According to r2SCAN, B$_{6}$P$_{3}$NSb$_{2}$ (P3m1, #156) has a density of 4.448 g/cm³, a mean distance to the nearest neighbour of 1.919 Å, a lattice constant a of 3.319 Å, a lattice constant c of 16.25 Å and a mean distance from the N site to its 4 nearest neighbours of 1.867 Å.
According to SevenNet-l3i5 (machine-learned potential), Mg2Ir3Ga (R-3m) (on the lattice of Mg2Co3Ga) has an elastic constant C44 of 21.65 GPa, a Poisson's ratio (Hill average) of 0.409, a longitudinal speed of sound in a polycrystal of 5.226 km/s, a transverse speed of sound in a polycrystal of 2.046 km/s and an elastic Debye temperature of 286.2 K.
According to HSE06, ordered PbCdS$_{1.5}$Se$_{0.5}$ (Pmm2, #25) has a formation energy of -0.51 eV per atom.
According to vdW-DF-C09, Au$_{5}$La (F-43m, #216) has a formation energy of -0.45 eV per atom.
At the PBEsol level, MnO (Cm, #8) (under an applied pressure of 6 GPa) shows a magnetic moment of 0.00 μB per atom.
According to PET-OMat-S (machine-learned potential), NbAu4 (I4/m) has an elastic constant C44 of 47.25 GPa, a Poisson's ratio (Hill average) of 0.399, a longitudinal speed of sound in a polycrystal of 3.410 km/s, a transverse speed of sound in a polycrystal of 1.399 km/s and an elastic Debye temperature of 180.5 K.
At the r2SCAN level, ilmenite-type MgGeO$_{3}$ (R-3, #148) (-1% uniaxial strain parallel to [0001]) shows a theoretical smallest direct gap of 4.892 eV. In experiments on unstrained MgGeO3 (Pbca), the optical gap is 5.68 eV (polycrystal, 295 K, diffuse reflectance).
According to r2SCAN, ZrCo2Al (Pm-3m) (remark: doubtful) has a volume of 14.0 Å³ per atom.